Q: What does DFT-r2SCAN give for a (110) slab of Pt<sub>4</sub>Ta<sub>3</sub> in I4/mmm, No. 139 (7.1 Å film)?
A: The calculated band gap E<sub>g</sub> is 0.00 eV.

Task: estimate the DFT-HSE06 result for BaScAuSe3 in P21/m.
Answer: calculated band gap E<sub>g</sub> 1.00 eV

Q: What does DFT-HSE06 give for a (100) slab of ordered SrSe<sub>0.8</sub>Te<sub>0.2</sub> in I4/m, No. 87 (5.0 Å film)?
A: The calculated band gap E<sub>g</sub> is 3.20 eV.

Task: estimate the DFT-HSE06 result for a (110) slab of CdPb<sub>4</sub>S<sub>5</sub> in I4, No. 79 (19.4 Å film).
Answer: calculated band gap E<sub>g</sub> 1.81 eV

Q: What does DFT-HSE06 give for the (010) surface of Ca3Pt4Si2 in C2/m (4.2 Å film)?
A: The calculated band gap E<sub>g</sub> is 0.00 eV.

Q: What does sX-LDA give for a (001) slab of BaO<sub>4</sub>Te in P2<sub>1</sub>/c, No. 14 (20.3 Å film)?
A: The calculated band gap E<sub>g</sub> is 4.06 eV.

Task: estimate the PBE0 result for ordered CuIn<sub>0.5</sub>Al<sub>0.5</sub>S<sub>1.5</sub>Se<sub>0.5</sub> in P1, No. 1.
Answer: calculated band gap E<sub>g</sub> 2.68 eV

Q: What does DFT-PBEsol give for BaLa<sub>5</sub>Sb<sub>6</sub> in C2/m, No. 12?
A: The calculated band gap E<sub>g</sub> is 0.00 eV.

Task: estimate the DFT (LDA) result for a (0001) slab of Mo<sub>3</sub>V<sub>4</sub> in R-3m, No. 166 (6.2 Å film).
Answer: calculated band gap E<sub>g</sub> 0.00 eV

Q: What does DFT-HSE06 give for a (110) slab of Hf<sub>2</sub>RuTa in P4/mmm, No. 123 (4.5 Å film)?
A: The calculated band gap E<sub>g</sub> is 0.00 eV.

Task: estimate the HSE12s result for a (110) slab of CrZn<sub>4</sub> in I4/m, No. 87 (12.6 Å film).
Answer: calculated band gap E<sub>g</sub> 0.00 eV

Q: What does HISS give for CoNi<sub>2</sub>V<sub>3</sub> in P4/mmm, No. 123?
A: The calculated band gap E<sub>g</sub> is 0.00 eV.

Task: estimate the DD-r2SCANH result for Cl<sub>6</sub>K<sub>2</sub>NaY in R-3, No. 148.
Answer: calculated band gap E<sub>g</sub> 8.80 eV

Task: estimate the DFT-r2SCAN result for α-La<sub>2</sub>O<sub>6</sub>W.
Answer: calculated band gap E<sub>g</sub> 3.31 eV

Task: estimate the r2SCAN+rVV10 result for AgAu<sub>3</sub>Ca<sub>2</sub>Ge<sub>2</sub>S<sub>8</sub> in P2, No. 3.
Answer: calculated band gap E<sub>g</sub> 1.22 eV

Task: estimate the DFT-HSE06 result for a (001) slab of InLa<sub>2</sub> in Pnma, No. 62 (4.9 Å film).
Answer: calculated band gap E<sub>g</sub> 0.00 eV

Q: What does DFT-HSE06 give for ordered Zn<sub>0.1</sub>Cd<sub>0.1</sub>Hg<sub>0.8</sub>S<sub>0.4</sub>Se<sub>0.6</sub> in C222, No. 21?
A: The calculated band gap E<sub>g</sub> is 0.28 eV.

Task: estimate the DFT-HSE06 result for GdNbO<sub>4</sub> in P2/c, No. 13.
Answer: calculated band gap E<sub>g</sub> 4.89 eV
In experiments on GdNbO4 (C2/c), the optical gap is 4.93 eV (from a fit that allows for excitons, at an unstated temperature, by diffuse reflectance, on a powder).

Task: estimate the DFT-PBEsol result for a (10-10) slab of PtV<sub>3</sub>Zr<sub>2</sub> in P6<sub>3</sub>/mmc, No. 194 (8.8 Å film).
Answer: calculated band gap E<sub>g</sub> 0.00 eV

Q: What does SCAN give for Cd<sub>2</sub>MgSSeTe in C2/c, No. 15?
A: The calculated band gap E<sub>g</sub> is 0.31 eV.

Task: estimate the WC result for Sc2Ti2SiGe in Imma.
Answer: calculated band gap E<sub>g</sub> 0.00 eV

Q: What does HSEsol give for NbW4Mo in Amm2?
A: The calculated band gap E<sub>g</sub> is 0.00 eV.

Task: estimate the vdW-DF3-opt2 result for MgZnHf2N4 in C2.
Answer: calculated band gap E<sub>g</sub> 2.37 eV

Q: What does DFT-HSE06 give for Br<sub>2</sub>Cl<sub>2</sub>MgRb<sub>2</sub> in I4/mmm, No. 139?
A: The calculated band gap E<sub>g</sub> is 5.53 eV.

Q: What does DFT-PBEsol give for the (100) surface of Tl2MnSnTe4 in I-42m (12.6 Å film) (remark: not the ground state)?
A: The calculated band gap E<sub>g</sub> is 0.38 eV.

Task: estimate the DFT-HSE06 result for a (10-10) slab of F<sub>6</sub>GeK<sub>2</sub>Mn in R-3, No. 148 (3.5 Å film).
Answer: calculated band gap E<sub>g</sub> 4.57 eV

Q: What does HISS give for the (001) surface of La8Al2Ge in C2/m (20.1 Å film)?
A: The calculated band gap E<sub>g</sub> is 0.00 eV.

Task: estimate the HISS+SOC result for a (10-10) slab of As<sub>3</sub>Ga<sub>4</sub>In<sub>2</sub>Sb<sub>3</sub> in P31m, No. 157 (12.7 Å film).
Answer: calculated band gap E<sub>g</sub> 1.30 eV

Task: estimate the HSE06+D3 result for a sheet of PdSnSe4 in C2/m (2 layers).
Answer: calculated band gap E<sub>g</sub> 1.09 eV

Q: What does DFT-HSE06 give for a (010) slab of AgCa<sub>6</sub>Pd<sub>5</sub> in Cmmm, No. 65 (22.3 Å film)?
A: The calculated band gap E<sub>g</sub> is 0.00 eV.

Task: estimate the DFT-HSE06 result for ClSbTe<sub>2</sub>Zn in C2/m, No. 12.
Answer: calculated band gap E<sub>g</sub> 1.29 eV

Q: What does HSEsol give for AlBaSi<sub>2</sub>Zn in I-4m2, No. 119?
A: The calculated band gap E<sub>g</sub> is 0.00 eV.